{"formula": "ytterbium ruthenium silicide (YbRu2Si2)", "case": "(100) surface slab, ~8 Å thick, outermost Ru replaced by Co", "xc": "DFT (r2SCAN)", "remark": "4f moments left out", "density of states within about 0.2 eV of the Fermi energy [states/eV per atom]": 0.583, "spin polarization ratio near the Fermi energy [%]": -18.97, "highest spin moment of any atom [Bohr magnetons]": 1.136}
{"formula": "strontium iridium silicide (SrIrSi)", "sg": "#129", "xc": "optPBE-vdW", "density of states within about 0.4 eV of the Fermi energy [states/eV per atom]": 0.489}
{"formula": "tungsten cobalt germanide (WCoGe)", "sg": "#189", "case": "(10-10) face, 15.6 Å thick film", "xc": "DFT (PBEsol)", "density of states within about 0.2 eV of the Fermi energy [states/eV per atom]": 1.058, "spin polarization ratio near the Fermi energy [%]": -19.70, "highest spin moment of any atom [Bohr magnetons]": 0.930}
{"formula": "ordered Sc0.125In0.875N", "sg": "#12", "case": "neutral Sc on the In site (site 3 of 4), 32-atom cell, chemical potentials of the pure elements", "xc": "PET-OMat-S (machine-learned potential)", "defect formation energy [eV]": -4.10}
{"formula": "Li4Ca2MgSi2N6", "sg": "#12", "case": "Pt atom occupying a Li lattice site, substitution level 1/12", "xc": "DFT (LDA)", "total magnetic moment per cell [Bohr magnetons]": 1, "highest spin moment of any atom [Bohr magnetons]": 0.373}
{"formula": "GeSi5", "sg": "P2/c", "case": "neutral Si-on-Ge antisite, 48-atom cell, Ge-rich", "xc": "DFT (r2SCAN)", "defect formation energy [eV]": -0.03}
{"formula": "titanium nitride (Ti2N)", "sg": "#164", "case": "O atom occupying a N lattice site, substitution level 1/9", "xc": "r2SCAN+D3(BJ)-ATM", "density of states within about 0.4 eV of the Fermi energy [states/eV per atom]": 0.721}
{"formula": "yttrium manganese sulfide (Y3Mn3S8)", "sg": "#166", "case": "neutral vacant Y site, 28 atoms/cell", "xc": "DFT (PBEsol)", "remark": "not the ground state", "density of states within about 0.4 eV of the Fermi energy [states/eV per atom]": 0.328, "spin polarization ratio near the Fermi energy [%]": 89.96, "total magnetic moment per cell [Bohr magnetons]": 25, "highest spin moment of any atom [Bohr magnetons]": 3.915}
{"formula": "Yb2H2BrCl", "sg": "#99", "xc": "hybrid DFT (HSE06)", "crystal density [g/cm³]": 6.664, "mean distance to the closest neighbouring atom [angstrom]": 2.534, "mean nearest-neighbour (NN) distance of chlorine for a coordination number of 13 [angstrom]": 3.312, "mean nearest-neighbour (NN) distance of bromine for a coordination number of 13 [angstrom]": 3.422}
{"formula": "Ti2Au2AlGa3", "sg": "Fmmm", "xc": "MS0", "remark": "doubtful: it includes the strain energy of another functional's geometry", "E_mix (ref. TiAuAl2 and TiAuGa2, both P4/mmm) [meV per atom]": -1.920}
{"formula": "ordered In0.5Al0.5P0.25Sb0.25As0.5", "sg": "#35", "xc": "MACE-MPA-0 (machine-learned potential)", "longitudinal wave velocity of the polycrystalline aggregate [km s⁻¹]": 4.641, "vt (polycrystal) [km s⁻¹]": 2.439, "Debye temperature ΘD from the average sound velocity [K]": 270.7}
{"formula": "magnesium cobalt bromide (Mg2CoBr6)", "sg": "#162", "xc": "rev-vdW-DF2", "cell volume per atom [Å^3/atom]": 25.7}
{"formula": "V2MoAu intermetallic", "sg": "#123", "xc": "DFT (PBEsol)", "density of states within about 0.4 eV of the Fermi energy [states/eV per atom]": 1.070}
{"formula": "cobalt palladium arsenide (CoPdAs6)", "sg": "#12", "case": "neutral vacant Pd site, 32 atoms/cell", "xc": "DFT (PBEsol)", "density of states within about 0.4 eV of the Fermi energy [states/eV per atom]": 0.332}
{"formula": "La4CuZn", "sg": "P4/mmm", "xc": "DFT (PBEsol)", "density of states within about 0.4 eV of the Fermi energy [states/eV per atom]": 1.210}
{"formula": "SeS", "sg": "#19", "case": "Sb atom occupying a S lattice site (site 2 of 2), substitution level 1/16", "xc": "r2SCAN+D3(BJ)", "substitution energy [eV]": 0.44}
{"formula": "Ba2SrZn2Ga2", "sg": "R-3m", "case": "(11-20) surface, 11.2 Å film", "xc": "DFT (PBEsol)", "E_surf [J/m2]": 0.66}
{"formula": "vanadium manganese bromide (V2MnBr6)", "sg": "#12", "xc": "hybrid DFT (HSE06)", "remark": "not the ground state", "highest spin moment of any atom [Bohr magnetons]": 4.664}
{"formula": "Sc4Mn4PbSi3", "sg": "I4mm", "xc": "DFT (PBEsol)", "magnetization M [μ_B/atom]": 0.71}
{"formula": "Ba2SrFeSn2O9", "sg": "#156", "xc": "DFT (PBEsol)", "ΔEf [eV atom⁻¹]": -2.20}
{"formula": "Ni3GeS2Se2", "sg": "#5", "case": "Cu atom occupying a Ni lattice site (site 2 of 2), substitution level 1/12", "xc": "DFT (r2SCAN)", "density of states within about 0.4 eV of the Fermi energy [states/eV per atom]": 0.753}
{"formula": "ScHfZn2 intermetallic", "sg": "#225", "xc": "DFT (PBEsol)", "cell volume per atom [Å^3/atom]": 17.6}
{"formula": "AuCu5 intermetallic", "sg": "#65", "case": "(100) face, 7.3 Å thick film", "xc": "DFT (r2SCAN)", "remark": "doubtful: the k-mesh, or the interpolation on it, may be too coarse", "density of states within about 0.2 eV of the Fermi energy [states/eV per atom]": 0.409}
{"formula": "Ta4AlGe", "sg": "P4/mcc", "case": "Nb substituting for Ta, 1 in 16", "xc": "DFT (PBEsol)", "density of states within about 0.4 eV of the Fermi energy [states/eV per atom]": 0.613}
{"formula": "ordered CaPb2Te1.5Se1.5", "sg": "#47", "xc": "PET-OMat-S (machine-learned potential)", "cell volume per atom [Å^3/atom]": 32.0}
{"formula": "Co4Pt5Cu intermetallic", "sg": "#123", "case": "(101) face, 10.6 Å thick film", "xc": "hybrid DFT (HSE06)", "density of states within about 0.2 eV of the Fermi energy [states/eV per atom]": 0.306, "spin polarization ratio near the Fermi energy [%]": -11.07, "highest spin moment of any atom [Bohr magnetons]": 2.511}
{"formula": "cadmium telluride (CdTe)", "sg": "#61", "case": "(010) face, 4.6 Å thick film", "xc": "hybrid DFT (HSE06)", "EA [eV]": 3.15, "expt.": "CdTe (F-43m): electron affinity = 4.28 eV"}
{"formula": "beryllium mercury sulfide (BeHg3S4)", "sg": "#215", "xc": "WC", "average electron effective mass [m₀]": 0.09}
{"formula": "Ti2CN", "sg": "P-1", "case": "neutral C vacancy (site 1 of 2), 24-atom cell", "xc": "DFT (r2SCAN)", "density of states within about 0.4 eV of the Fermi energy [states/eV per atom]": 0.340}
{"formula": "vanadium tantalum niobium carbide (VTa2NbC4)", "sg": "#166", "case": "(11-20) face, 4.6 Å thick film", "xc": "HSE12", "electron work function [eV]": 4.05}
{"formula": "ordered Ga0.5Al0.5Cl2(001) surface", "sg": "#14", "case": "4.7 Å thick film", "xc": "vdW-DF3-opt2", "EA [eV]": 2.81}
{"formula": "titanium aluminum carbide (Ti2AlC)", "sg": "#160", "case": "(11-20) face, 7.6 Å thick film", "xc": "r2SCAN+D3(BJ)-ATM", "electron work function [eV]": 3.05}